Computed values

PBEsol on HSE06 bands with spin–orbit coupling run on ZnSnP2 [P-4m2], +1% biaxial strain in the (001) plane finished: electron mobility at 300 K (mean over directions) = 1233 cm²/(V s), electron mobility at 300 K (in the strained plane, on average) = 1241 cm²/(V s), electron mobility at 300 K (normal to the strained plane) = 1217 cm²/(V s), hole mobility at 300 K (mean over directions) = 180.3 cm²/(V s), hole mobility at 300 K (in the strained plane, on average) = 176.1 cm²/(V s), hole mobility at 300 K (normal to the strained plane) = 188.6 cm²/(V s); vs experiment: unstrained ZnSnP2 (chalcopyrite, I-42d): hole mobility 55 cm²/(V s)
BEEF-vdW run on rock-salt SnTe, +3% uniaxial strain along [110], other dimensions held finished: energy relative to the unstrained cell = 6.190 meV/atom, uniaxial stress, positive in tension = 1.888 GPa
SevenNet-l3i5 (machine-learned potential) run on YCuTl5 [#123] finished: elastic constant C44 = 8.41 GPa, Poisson's ratio (Hill average) = 0.413, longitudinal speed of sound in a polycrystal = 2.294 km/s, transverse speed of sound in a polycrystal = 0.882 km/s, elastic Debye temperature = 100.3 K
HSE12s run on Y4AsS3 [#139] finished: volume = 21.8 Å³ per atom
rVV10 run on GeSbTe3 [#160], -2.4% uniaxial strain along [1-100] finished: lowest optical phonon at the zone centre (negative if imaginary) = 32.88 cm⁻¹
GGA-PBEsol run on LaYCo [#71], +0.8% uniaxial strain along [100] finished: density of states within about 0.2 eV of the Fermi level = 0.951 states/eV per atom, energy relative to the unstrained cell = 0.390 meV/atom, uniaxial stress, positive in tension = 0.617 GPa
SevenNet-0 (machine-learned potential) run on KCaCO3F [#187] finished: formation energy = -2.48 eV per atom
r2SCAN meta-GGA run on TaAl3 [Pm-3m] finished: density of states within about 0.2 eV of the Fermi level = 0.485 states/eV per atom, mean Fermi velocity = 6.439 10⁵ m/s
GGA-PBEsol run on Ti6N [#162], +1.5% biaxial strain in the (0001) plane finished: volume = 15.2 Å³ per atom
r2SCAN meta-GGA run on CsRbH4N2 [Pm] finished: lowest optical phonon at the zone centre (negative if imaginary) = 37.20 cm⁻¹, mean electronic relative permittivity = 2.669, long-wavelength refractive index (mean over directions) = 1.634
r2SCAN meta-GGA run on Sc4Sb3Se [#65] (remark: without LO-TO splitting) finished: highest zone-center phonon = 251 cm⁻¹
r2SCAN meta-GGA run on NbTa2W3 [Cmm2] finished: phonon-limited resistivity at 300 K = 12.5 μΩ cm
GGA-PBEsol run on VRhCoZn [#119], at 20 GPa finished: density of states within about 0.2 eV of the Fermi level = 0.476 states/eV per atom, mean Fermi velocity = 4.150 10⁵ m/s
rSCAN run on TiAl2 [P6222] finished: volume = 16.7 Å³ per atom; vs experiment: TiAl2 (Cmmm): volume 16.09 Å³/atom (diffraction)
HISS run on La4Pt2Cu3Ag3 [#42] (remark: doubtful: it relaxed to a cell whose proportions differ from the given one's by over 8%) finished: density of states within about 0.4 eV of the Fermi level = 0.535 states/eV per atom, energy of mixing from La2PtCu3 and La2PtAg3 in the Pmm2 structure = 13.22 meV/atom
SevenNet-l3i5 (machine-learned potential) run on Sr2YScAg2Se6 [#8] (remark: without LO-TO splitting) finished: highest zone-center phonon = 227 cm⁻¹